First-principles data

Task: estimate the HSE12s result for Sc3Se2S (Immm) (+2% uniaxial strain along [001]) (remark: without LO-TO splitting).
Answer: highest zone-center phonon 386 cm-1

Q: What does r2SCAN+D3(BJ) give for GaCu2Mg (P4/mmm) (+3.6% shear strain between [100] and [001])?
A: The computed band gap is 0.00 eV.

Q: What does DFT-PBEsol give for SnCo2Rh (P4/mmm)?
A: The magnetic moment is 0.72 μB/atom.

Q: What does rVV10 give for BiSbSTeSe (Cm) (+1% biaxial strain in the (100) plane) (remark: without LO-TO splitting)?
A: The highest zone-center phonon is 211 cm-1.

Q: What does DFT-r2SCAN give for Mn2HfO6 (P-31m) (remark: not the ground state)?
A: The density is 6.931 g/cm³, the mean distance to the nearest neighbour is 1.908 Å, the lattice constant a is 4.845 Å, the lattice constant c is 4.529 Å and the mean distance from the Hf site to its 6 nearest neighbours is 2.098 Å.

Q: What does rVV10 give for AsTe (I4/mmm)?
A: The formation energy is 0.09 eV/atom.

Q: What does vdW-DF3-opt1 give for ZnRuTi2 (P4/mmm)?
A: The volume is 14.6 Å³/atom.

Q: What does PBEsol+SOC give for PtNiGd2Cd2Ge4 (C222)?
A: The density of states within about 0.4 eV of the Fermi level is 0.667 states/eV per atom, the largest spin moment on one atom is 6.718 μB and the largest orbital moment on one atom, in size is 0.120 μB.

Task: estimate the DFT-HSE06 result for Heusler Co2MnGe (+1.6% uniaxial strain along [111], other dimensions held).
Answer: density of states within about 0.2 eV of the Fermi level 0.522 states/eV per atom, spin polarisation near the Fermi level -38.39 %, largest spin moment on one atom 3.697 μB, energy relative to the unstrained cell 2.005 meV/atom and uniaxial stress, positive in tension 2.984 GPa
Experiment gives unstrained Co2MnGe (Fm-3m) an ordered moment of 3.25 μB (for Mn, XMCD).

Task: estimate the rVV10 result for SnZrHfS6 (P312).
Answer: computed smallest direct gap 0.559 eV

Task: estimate the DFT-PBEsol result for Ba4Cd (I4/m).
Answer: density of states within about 0.2 eV of the Fermi level 1.303 states/eV per atom

Task: estimate the HSE12s result for Sc3SbSe2 (Immm) (at 0.5 GPa).
Answer: computed band gap 0.00 eV

Q: What does DFT-PBEsol give for Be2SnSiAs4 (I-4)?
A: The bulk modulus is 74 GPa.

Task: estimate the HSE12 result for NiLa2P2 (I4/mmm).
Answer: density of states within about 0.2 eV of the Fermi level 0.112 states/eV per atom

Task: estimate the r2SCAN+SOC result for SnTaTi2 (Ama2).
Answer: volume 18.1 Å³/atom

Q: What does WC give for NiCoRuW (Pmmm) (+3% biaxial strain in the (001) plane)?
A: The density of states within about 0.2 eV of the Fermi level is 0.827 states/eV per atom, the mean Fermi velocity is 2.566 10⁵ m/s, the spin polarisation near the Fermi level is -30.76 % and the largest spin moment on one atom is 0.565 μB.

Task: estimate the DFT-r2SCAN result for Ba3Ti2O7 (Fmm2) (-1.5% uniaxial strain along [010]).
Answer: longest distance from Ba to its first shell of neighbours 2.981 Å and mean transverse strain 0.609 %

Task: estimate the PET-OMAD-S (machine-learned potential) result for MgAg2GeS2Se2 (Fmm2).
Answer: formation energy -0.47 eV/atom

Q: What does DFT-PBEsol give for Zr2N (R-3m) (remark: without LO-TO splitting)?
A: The highest zone-center phonon is 544 cm-1.

Q: What does sX-LDA give for Sn2ZrS3Se3 (P3m1) (+0.75% uniaxial strain along [11-20])?
A: The computed smallest direct gap is 1.661 eV, the energy relative to the unstrained cell is 0.544 meV/atom and the uniaxial stress, positive in tension is 0.925 GPa.

Task: estimate the DFT-r2SCAN result for hcp Sr (P63/mmc).
Answer: volume 57.1 Å³/atom
Measurements on Sr (Fm-3m) find a volume of 56.32 Å³/atom (diffraction).

Q: What does PET-OMat-S (machine-learned potential) give for AlBN2 (Pmc2_1) (-2.4% biaxial strain in the (100) plane)?
A: The volume is 7.9 Å³/atom.

Q: What does optB88-vdW give for 1T-niobium ditelluride?
A: The volume is 28.7 Å³/atom.
In the lab, NbTe2 (C2/m) shows a volume of 26.20 Å³/atom (diffraction).

Task: estimate the DFT-r2SCAN result for Co2WTa3 (Fmm2) (-0.75% biaxial strain in the (001) plane).
Answer: longest distance from W to its first shell of neighbours 3.214 Å and strain normal to the (001) plane 0.815 %

Task: estimate the PET-OMAD-S (machine-learned potential) result for L10 IrNb (+0.8% biaxial strain in the (110) plane).
Answer: energy relative to the unstrained cell 1.761 meV/atom and mean in-plane stress, positive in tension 2.135 GPa

Q: What does HLE16 give for Cr4MnCaSe8 (F-43m) (+1% uniaxial strain along [111])?
A: The magnetic moment is 1.21 μB/atom.

Task: estimate the DFT-HSE06 result for TiIrPtAu (Pmmm).
Answer: density of states within about 0.2 eV of the Fermi level 0.163 states/eV per atom, mean Fermi velocity 5.058 10⁵ m/s, shear modulus (Hill average) 121.6 GPa, Young's modulus (Hill average) 314.5 GPa, Poisson's ratio (Hill average) 0.293 and longitudinal speed of sound in a polycrystal 4.899 km/s

Q: What does DFT-r2SCAN give for ScMgNO (P4/mmm) (-1.2% uniaxial strain along [001])?
A: The volume is 10.5 Å³/atom.

Q: What does HSEsol give for SnCuPdPt (I-4m2)?
A: The density of states within about 0.2 eV of the Fermi level is 0.248 states/eV per atom and the mean Fermi velocity is 10.56 10⁵ m/s.

Q: What does AM05 give for La2MgZnN (P4/mmm) (at 4.5 GPa) (remark: without LO-TO splitting)?
A: The highest zone-center phonon is 599 cm-1.

Task: estimate the PET-OMat-S (machine-learned potential) result for Ga2NiY (R-3m).
Answer: volume 18.3 Å³/atom
Experimentally, Ga2NiY (Cmcm) has a volume of 17.18 Å³/atom (diffraction).

Task: estimate the r2SCAN+rVV10 result for NaSnBr3 (sodium tin bromide) (Cmc2_1) (+1% biaxial strain in the (010) plane).
Answer: lowest optical phonon at the zone centre (negative if imaginary) 29.27 cm⁻¹